Co₂AlSi₂ (P-3m1), biaxially strained by -1% in the (0001) plane / PBEsol+DMFT / calculated bandgap energy: 0.00 eV
Ti₄TaCrGe₄ (P3m1) / HSE (remark: doubtful) / formation energy: 0.08 eV/atom
FeCr₂S₄ (Fd-3m), under uniaxial strain of +1% in the [001] direction / GGA-PBEsol / atomic volume: 16.4 Å3/atom; vs observed: unstrained FeCr2S4 (Fd-3m): volume = 17.85 Å³/atom (diffraction)
Rb₂CdZnF₆ (Fm-3m) / HLE16 (remark: doubtful) / mh* (harmonic average over directions): 1.410 m0
RuAl₃ (P6₃/mmc), biaxially strained by +1% in the (11-20) plane / r²SCAN / lattice constant a: 4.231 Å / c: 8.027 Å / ρ_calc: 4.898 g/cm³ / avg. NN distance rNN: 2.535 Å / min. Ru–1NN distance: 2.429 Å / longest Ru–neighbour distance in the first coordination sphere: 2.821 Å
In₂Al₄N₃P₃ (P3m1) / PET-OMat-S (machine-learned potential) / lowest zone-center optical phonon frequency (negative if imaginary): 39.21 1/cm
C2H9N11O8 (C2/c), at 2 GPa / r²SCAN+D3(BJ) / lowest zone-center optical phonon frequency (negative if imaginary): 47.26 1/cm
Sr₂BiTaO₆ (Fm-3m), in the unit cell of Ba₂BiTaO₆ / MGGAC / electron band mass: 0.66 m0
Zn₃STe₂ (C222), biaxially strained by -1.5% in the (001) plane / HSEsol / calculated smallest direct gap: 1.124 eV
NiAg₂CuIn₂ (P3m1), biaxially strained by -1.5% in the (0001) plane / r²SCAN / strain perpendicular to the (0001) plane: 1.559 %
Ti5Ir7 (P-3m1) / GGA-PBEsol / formation energy: -0.55 eV/atom
In₃GaTeSe₂S (P1) / HSE06+D3 / ρ_calc: 5.107 g/cm³ / avg. NN distance rNN: 2.553 Å / lattice constant a: 7.963 Å / cell length b: 7.981 Å / c: 9.775 Å